DFT results

AlGa₂GdO₆ (Cm), at 3 GPa by PBE => computed band gap 2.7 eV
Al2SnO5 (Cmcm), +1.6% biaxial strain in the (001) plane by PBEsol => computed band gap 3.1 eV
CNNbZr (R3m) by rev-vdW-DF2 => computed band gap 0.0 eV
WSSe (P-6m2) by HSE06 => computed band gap 1.2 eV [experiment: WSSe (P3m1): optical gap = 1.84 eV (film, 1 layer, photoluminescence band centre)]
PtZn3Se3Te (P4/mmm) by PBEsol => computed band gap 0.0 eV
GeO₄Si (Pmn2₁), +1.5% shear strain between [001] and [100] by HSE06@PBE => computed band gap 4.9 eV
GaInP₂ (P3m1) by PBE => computed band gap 0.6 eV [experiment: Ga0.5In0.5P (alloy, F-43m): band gap = 1.9 eV (298 K, direct, random alloy (disordered Ga/In))]
O₆PbSr₂Zr (P4/mmm) by PBE => computed band gap 0.6 eV
GaIn₃Se₂Te₂ (P3m1), +1.6% biaxial strain in the (0001) plane by r2SCAN+D3(BJ) => computed band gap 0.3 eV
GePt₃ (C2/m), at 12 GPa by PBEsol => computed band gap 0.0 eV
perovskite BaS₃Zr (Pnma), +3% biaxial strain in the (010) plane by PBE0@PBE => computed band gap 2.7 eV [experiment: unstrained BaS3Zr (distorted perovskite, Pnma): band gap = 1.81 eV (ceramic, 300 K, photoluminescence)]
Cr₅N₇W₂ (P-6m2) by LDA => computed band gap 0.0 eV
orthorhombic tridymite (O₂Si) (C222₁) by GW (G0W0 from PBEsol) => computed band gap 8.8 eV [experiment: O2Si (amorphous, fused silica): band gap = 8.9 eV]
CdSnO3 (C2/m) by HSE06@PBE => computed band gap 2.1 eV [experiment: CdSnO3 (Pnma): band gap = 3.0 eV (powder)]
MoSTe, sheet, -1% biaxial strain in its plane by HSE06@PBE => computed band gap 1.7 eV
CuHfN₂Na (P-4m2) by r2SCAN => computed band gap 0.7 eV
GaIn₂O₆Y (R3), on the lattice of ScIn2GaO6 by AM05 => computed band gap 2.3 eV
Fe₃La₂Ru₃Si₄ (P2/m), -0.5% uniaxial strain along [010] by PBE => computed band gap 0.0 eV
GeSc₄Te₇ (P-3m1) by PBE => computed band gap 0.4 eV
AlNbO₆Pb₂ (P4/mmm), +3% uniaxial strain along [110] by HSE06@PBE => computed band gap 2.4 eV
Hf₂SSe₃, freestanding sheet, +1.6% uniaxial strain along a shortest lattice vector, other dimensions held by PBE0@PBE => computed band gap 2.1 eV
ZrNbO4 (C2/m) by r2SCAN => computed band gap 0.0 eV
Ag2SbPS4 (C2/m) by PBE => computed band gap 0.0 eV
N₈VZr₇ (P-3m1), on the lattice of VMo7N8 by optB88-vdW => computed band gap 0.0 eV